Compound, Space group, Case, Functional, WF [eV], measured
MgCu2-type Fe2Y, -, "(100) facet, terminated by a half-occupied layer of Fe over Y", r²SCAN, 3.19, -
UCoGa5, P4/mmm, "(001) surface, ending in half a plane of Co over 2 Ga", r²SCAN, 4.35, -
Tc7U4Ge6, Im-3m, "(111) facet, terminated by Tc over 3 Ge", r²SCAN, 3.95, -
ScHf2NiIr2Al3, Amm2, "(011) surface, ending in Ir over Sc", r²SCAN, 3.67, -
C15 W2Hf, Fd-3m, "(110) facet, terminated by HfW over W", r²SCAN, 4.11, -
MoP4, C2/c, "(001) facet, terminated by 2 P over Mo", r²SCAN, 4.91, -
Bi3Ca5O, I4/mcm, "(001) facet, terminated by 2 Ca over BiO", r2SCAN+rVV10, 3.14, -
ErCuGe, P63mc, "(10-12) surface, ending in Ge over Cu and 2 Er", r²SCAN, 4.14, -
Al18W2Mg3, Fd-3m, "(100) facet, terminated by 2 Al over 4 Al (out of MgAl4) and 2 Al", r²SCAN, 4.59, -
ZnPtSrBa, R3m, "(0001) facet, terminated by Sr over PtZn", r2SCAN+rVV10, 2.69, -
Al4Sr, I4/mmm, "(101) facet, terminated by a half-occupied layer of Sr over Al", r²SCAN, 2.96, "Al4Sr (body-centred tetragonal, I4/mmm): work function 3.05 eV (film, (001) face, UPS secondary electron cutoff)"
Pd2EuSi2, I4/mmm, "(001) facet, terminated by Si over 2 Pd", r²SCAN, 4.66, -
CdAuCe, P-62m, "(10-11) facet, terminated by Cd over Ce", r²SCAN, 3.07, -
KV4O10, Cmcm, "(021) surface, ending in 2 O (out of 3 O) over V", r²SCAN, 5.05, -
InTiPd2, Fm-3m, "(111) facet, terminated by a half-occupied layer of Pd over Ti", r²SCAN, 4.18, -
WYB4, Pbam, "(100) facet, terminated by B (out of YWB) over B, YW (out of YWB), B, B, B, B, YWB, B, B, YWB and B", r²SCAN, 4.26, -
GaFe5, Cmmm, "(010) facet, terminated by Fe over Fe and Fe", r²SCAN, 4.76, -
Ti4NiS8, C2/m, "(100) facet, terminated by a half-occupied layer of S over a half-occupied layer of Ti, a half-occupied layer of Ti, a half-occupied layer of S and S", r²SCAN, 5.26, -
La5Si3, I4/mcm, "(101) surface, ending in La over Si and La", r²SCAN, 2.46, -
LaPd2Ge2, I4/mmm, "(101) surface, ending in La over Pd", r²SCAN, 2.17, -
Pd2Y3La2, C2/m, "(20-1) facet, terminated by La over Y", r²SCAN, 2.58, -
CaGa, Cmcm, "(001) surface, ending in CaGa over CaGa", r²SCAN, 3.39, -
cubic antiperovskite PbSr3O, -, "(111) facet, terminated by Sr3Pb over O", r2SCAN+rVV10, 3.17, -
NaZn13-type Cu13La, -, "(111) facet, terminated by 3 Cu over La", r²SCAN, 3.85, -